First-principles data

AM05 run on HfTa2Nb2C5 (space group P-1), C2/m order (remark: doubtful: it includes the strain energy of another functional's geometry) finished: energy relative to the Cm order = 0.089 meV/atom
PET-OMAD-S (machine-learned potential) run on hexagonal TiNbAlC (space group No. 187), biaxially strained by +0.8% in the (0001) plane finished: energy relative to the unstrained cell = 1.668 meV/atom, mean in-plane stress, positive in tension = 2.366 GPa
HSE06@PBE run on Hf3Si3N8 (space group P-6) finished: calculated smallest direct gap = 3.569 eV
PET-OMat-S (machine-learned potential) run on hexagonal La2Ni2I (space group No. 187) finished: formation energy = -0.8 eV/atom
PET-OMAD-S (machine-learned potential) run on WSiC2 (space group Pm) finished: bulk modulus = 227 GPa
PBEsol run on tetragonal SrCaRu2O6 (space group No. 123), 8 GPa finished: spin polarisation near the Fermi level = 9.12 %
PBEsol run on tetragonal RbPb2I5 (space group No. 140), 2 GPa finished: volume = 34 Å³/atom
rSCAN run on orthorhombic SnGeSi2O8 (space group No. 47), +2.4% axial strain in the [010] direction finished: volume = 9 Å³/atom
LDA run on Fe2Ni4GeSi (space group P4/mmm) finished: density = 8.737 g/cm³, mean distance to the nearest neighbour = 2.444 Å, lattice constant a = 3.503 Å, lattice constant c = 6.928 Å, mean distance from the Ni site to its 12 nearest neighbours = 2.468 Å
r2SCAN+rVV10 run on monoclinic Ga6PAs2Sb3 (space group No. 6), +1.5% axial strain in the [001] direction finished: energy relative to the unstrained cell = 2.067 meV/atom, uniaxial stress, positive in tension = 1.578 GPa
PBE run on Ga2TeSe, sheet, +0.5% biaxial strain in its plane (remark: doubtful) finished: ionization energy = 5.7 eV
HSE06@PBE run on Ga2NCl, sheet finished: electron affinity = 3.2 eV
PET-OMat-S (machine-learned potential) run on rhombohedral RuCo2NiSi8 (space group No. 160) (remark: without LO-TO splitting) finished: highest zone-center phonon frequency = 365 cm-1
HSE06@PBE run on tetragonal TlGaTe2 (space group No. 140), in the unit cell of TlInTe2 finished: calculated band gap = 1.0 eV; vs measured: unstrained TlGaTe2 (I4/mcm): band gap 1.2 eV (indirect)
LDA run on PtNiCu3 (space group R3m) finished: net magnetic moment = 0.1 μB/atom
RPBE run on beta-CuCl, +1.6% axial strain in the [1-100] direction finished: volume = 22 Å³/atom; vs measured: unstrained CuCl (P63mc): volume 21.25 Å³/atom (diffraction)
LDA run on WMoO6 (space group Amm2), -1.5% uniaxial strain along [010] finished: volume = 14 Å³/atom
PBE run on trigonal WMoN2 (space group No. 164), -1.5% axial strain in the [0001] direction finished: mean transverse strain = 0.424 %
PBE+D3(BJ) run on ZrCl3 (space group P63/mcm), +1% biaxial strain in the (11-20) plane (remark: doubtful) finished: density of states within about 0.2 eV of the Fermi level = 0.395 states/eV per atom
LDA run on hexagonal TaW2ReSe8 (space group No. 187) (remark: doubtful: it includes the strain energy of another functional's geometry) finished: formation energy = -0.5 eV/atom
PBE run on trigonal Ti5VC4 (space group No. 164) (remark: doubtful: it includes the strain energy of another functional's geometry) finished: formation energy = -0.7 eV/atom
PBE+U run on SrV2O4 (space group Cmc21) finished: largest spin moment on one atom = 1.910 μB
r2SCAN+D3(BJ) run on TaWS2Se2 (space group P-6m2), +3% biaxial strain in the (0001) plane, other dimensions held finished: density of states within about 0.2 eV of the Fermi level = 0.432 states/eV per atom, energy relative to the unstrained cell = 27.46 meV/atom, mean in-plane stress, positive in tension = 6.987 GPa
LDA (VWN) run on Cu2InAlO4 (space group P-3m1) finished: calculated smallest direct gap = 1.298 eV